* Ta2W3N5 (space group No. 187): PET-OMAD-S (machine-learned potential) volume 10 Å³/atom
* ordered Cs3OI0.5Cl0.5 (space group No. 187): LDA volume 34 Å³/atom
* α-Sn (space group Fd-3m): MACE-MPA-0 (machine-learned potential) shear modulus (Hill average) 10.71 GPa, Young's modulus (Hill average) 29.25 GPa, elastic constant C11 48.08 GPa, elastic constant C12 30.24 GPa, elastic constant C44 12.10 GPa, Poisson's ratio (Hill average) 0.365; vs experiment: C11 69 GPa (inelastic neutron scattering), C12 29.3 GPa (semiconducting form), C44 36 GPa (gray tin (α), single crystal); Sn (I41/amd): Poisson's ratio 0.34 (polycrystal, rolled); Sn (body-centred tetragonal, I41/amd): Young's modulus 55 GPa; Sn (β, I41/amd): shear modulus 18.4 GPa (293 K)
* wurtzite AlSb (space group P63mc), +1% biaxial strain in the (11-20) plane: PBEsol hole mass (harmonic mean over directions) 0.202 m_e, energy relative to the unstrained cell 1.946 meV/atom, mean in-plane stress, positive in tension 1.082 GPa; vs experiment: unstrained AlSb (F-43m): hole mass 0.4 m_e (mean value)